DFT results

Calculations on CoAl [Cm] with DFT (PBEsol) yield a lattice constant a of 8.869 Å, a lattice constant b of 2.707 Å, a lattice constant c of 6.199 Å, a density of 6.046 g/cm³, a mean distance to the nearest neighbour of 2.427 Å and a β of the conventional cell of 107.9 °. In the lab, CoAl (Pm-3m) shows a density of 6.04 g/cm³.
Calculations on hcp gold (-1.6% equibiaxial strain in (11-20)) with DFT (PBE) yield a lattice constant a of 2.906 Å, a lattice constant c of 4.795 Å, a density of 18.28 g/cm³, a mean distance to the nearest neighbour of 2.906 Å, a shortest distance from Au to its first shell of neighbours of 2.906 Å and a longest distance from Au to its first shell of neighbours of 2.998 Å. Experiment gives unstrained Au (P63/mmc) a = 2.9, c = 4.88 Å (diffraction). Experiment gives unstrained Au (fc cubic, Fm-3m) a density of 19.3 g/cm³ (293 K).
With r2SCAN meta-GGA, we obtain for Cd3SeTe2 [#12] a lattice constant a of 21.92 Å, a lattice constant b of 4.183 Å, a lattice constant c of 7.339 Å, a density of 7.023 g/cm³, a mean distance to the nearest neighbour of 2.917 Å and a β of the conventional cell of 109.3 °.
Calculations on MnCu7Sb4 [#38] (+1% axial strain in the [001] direction) with DFT (PBE) yield a lattice constant a of 4.019 Å, a lattice constant b of 8.016 Å, a lattice constant c of 12.54 Å, a density of 8.108 g/cm³, a mean distance to the nearest neighbour of 2.639 Å and a shortest distance from Mn to its first shell of neighbours of 2.606 Å.
With DFT (PBEsol), we obtain for TiSn2SiO8 [#156] a lattice constant a of 5.875 Å, a lattice constant c of 9.763 Å, a density of 2.511 g/cm³ and a mean distance to the nearest neighbour of 1.738 Å.
Calculations on filled skutterudite CeRu4P12 (under an applied pressure of 6 GPa) with DFT-LDA yield a lattice constant a of 7.890 Å, a density of 6.194 g/cm³, a mean distance to the nearest neighbour of 2.326 Å, a shortest distance from Ru to its first shell of neighbours of 2.297 Å, a longest distance from Ru to its first shell of neighbours of 2.297 Å and a change in volume of -2.948 %. Experiment gives CeRu4P12 (Im-3) at ambient pressure a = 8.038 Å (X-ray diffraction).
Calculations on CuSbPCl [#156] (-0.75% equibiaxial strain in (0001)) with PBE+D3(BJ) yield a lattice constant a of 3.694 Å, a lattice constant c of 6.839 Å, a density of 5.172 g/cm³, a mean distance to the nearest neighbour of 2.536 Å, a shortest distance from Sb to its first shell of neighbours of 2.630 Å and a longest distance from Sb to its first shell of neighbours of 2.845 Å.
Calculations on TiV2 [#227] (+1.5% axial strain in the [111] direction) with r2SCAN meta-GGA yield a lattice constant a of 7.090 Å, a density of 5.584 g/cm³, a mean distance to the nearest neighbour of 2.637 Å, a shortest distance from Ti to its first shell of neighbours of 2.917 Å, a longest distance from Ti to its first shell of neighbours of 3.135 Å and a mean transverse strain of -0.829 %.
With DFT (PBEsol), we obtain for InAl5P2As4 [Pmm2] (-1.2% biaxial strain in the (010) plane) a lattice constant a of 3.963 Å, a lattice constant b of 4.053 Å, a lattice constant c of 16.82 Å, a density of 3.757 g/cm³, a mean distance to the nearest neighbour of 2.422 Å and a shortest distance from In to its first shell of neighbours of 2.520 Å.
Calculations on ordered ZnS0.5Se0.5 [#115] (-0.8% equibiaxial strain in (001)) with DFT (PBEsol) yield a lattice constant a of 3.857 Å, a lattice constant c of 5.550 Å, a density of 4.863 g/cm³, a mean distance to the nearest neighbour of 2.355 Å, a shortest distance from Se to its first shell of neighbours of 2.420 Å and a longest distance from Se to its first shell of neighbours of 2.420 Å.
Calculations on MoSi2C3 [#186] with DFT (PBEsol) yield a lattice constant a of 3.088 Å, a lattice constant c of 16.13 Å, a density of 4.691 g/cm³ and a mean distance to the nearest neighbour of 1.906 Å.
Calculations on rutile-type calcium bromide with DFT (PBEsol) yield a lattice constant a of 6.740 Å, a lattice constant c of 4.329 Å, a density of 3.375 g/cm³, a mean distance to the nearest neighbour of 2.869 Å, a shortest distance from Ca to its first shell of neighbours of 2.869 Å and a longest distance from Ca to its first shell of neighbours of 2.882 Å. Experiment gives CaBr2 (orthorhombic, Pnnm) a density of 3.353 g/cm³ (298 K).
With DFT (PBE), we obtain for Cd2SnSe2Te [#156] (under an applied pressure of 1.5 GPa) a lattice constant a of 4.190 Å, a lattice constant c of 10.20 Å, a density of 6.734 g/cm³, a mean distance to the nearest neighbour of 2.914 Å, a shortest distance from Sn to its first shell of neighbours of 2.990 Å and a longest distance from Sn to its first shell of neighbours of 3.095 Å.
Calculations on Ge4S2SeTe [Pm] (+2% biaxial strain in the (001) plane) with rev-vdW-DF2 yield a lattice constant a of 4.539 Å, a lattice constant b of 3.943 Å, a lattice constant c of 10.84 Å, a density of 4.806 g/cm³, a mean distance to the nearest neighbour of 2.513 Å and a shortest distance from Ge to its first shell of neighbours of 2.410 Å.
With DFT-LDA, we obtain for TiVO4 [#119] a lattice constant a of 3.721 Å, a lattice constant c of 9.229 Å, a density of 4.231 g/cm³, a mean distance to the nearest neighbour of 1.895 Å, a shortest distance from Ti to its first shell of neighbours of 1.903 Å and a longest distance from Ti to its first shell of neighbours of 1.992 Å.
With PBE+D3(BJ), we obtain for Sn4GeS5Se5 [#156] a lattice constant a of 3.710 Å, a lattice constant c of 29.33 Å, a density of 5.237 g/cm³, a mean distance to the nearest neighbour of 2.619 Å, a shortest distance from Ge to its first shell of neighbours of 2.510 Å and a longest distance from Ge to its first shell of neighbours of 2.514 Å.
With DFT (PBE), we obtain for NbRu3O8 [#65] (-1.5% axial strain in the [100] direction) a lattice constant a of 6.582 Å, a lattice constant b of 6.731 Å, a lattice constant c of 5.932 Å, a density of 6.622 g/cm³, a mean distance to the nearest neighbour of 1.968 Å and a shortest distance from Ru to its first shell of neighbours of 1.893 Å.
Calculations on CoNi3Si4 [#6] (+1% equibiaxial strain in (100)) with DFT (PBEsol) yield a lattice constant a of 5.086 Å, a lattice constant b of 3.272 Å, a lattice constant c of 5.682 Å, a density of 6.101 g/cm³, a mean distance to the nearest neighbour of 2.260 Å and a shortest distance from Ni to its first shell of neighbours of 2.253 Å.
Calculations on NbWO4 [#31] with r2SCAN meta-GGA yield a lattice constant a of 2.779 Å, a lattice constant b of 9.946 Å, a lattice constant c of 4.965 Å, a density of 8.246 g/cm³, a mean distance to the nearest neighbour of 1.985 Å and a shortest distance from O to its first shell of neighbours of 1.962 Å.
Calculations on Pb2ZrSnO6 [#225] (under an applied pressure of 7.5 GPa) with DFT (PBEsol) yield a lattice constant a of 8.103 Å, a density of 8.994 g/cm³, a mean distance to the nearest neighbour of 2.186 Å and a shortest distance from Pb to another atom of 2.865 Å.
Calculations on Gd2Ta2O7Cl2 [C2/m] with PBE+U yield a lattice constant a of 15.50 Å, a lattice constant b of 3.926 Å, a lattice constant c of 6.876 Å and a β of the conventional cell of 113.9 °.
With DFT (PBE), we obtain for 6H-zinc sulfide (-4.5% equibiaxial strain in (0001)) a lattice constant a of 3.672 Å, a lattice constant c of 19.40 Å, a density of 4.284 g/cm³, a mean distance to the nearest neighbour of 2.304 Å, a shortest distance from Zn to its first shell of neighbours of 2.303 Å and a longest distance from Zn to its first shell of neighbours of 2.335 Å. Experimentally, unstrained ZnS (6H, P63mc) has a = 3.82, c = 18.72 Å and a density of 4.099 g/cm³.
With DFT (PBEsol), we obtain for LuVIn [#42] (+0.75% equibiaxial strain in (010)) a lattice constant a of 4.850 Å, a lattice constant b of 4.810 Å, a lattice constant c of 10.71 Å, a density of 9.059 g/cm³, a mean distance to the nearest neighbour of 2.894 Å and a shortest distance from Lu to its first shell of neighbours of 2.963 Å.
Calculations on MnCoNi4Al4 [P4mm] with DFT (PBE) yield a lattice constant a of 2.898 Å, a lattice constant c of 14.38 Å, a density of 6.281 g/cm³, a mean distance to the nearest neighbour of 2.493 Å, a shortest distance from Mn to its first shell of neighbours of 2.475 Å and a longest distance from Mn to its first shell of neighbours of 2.898 Å.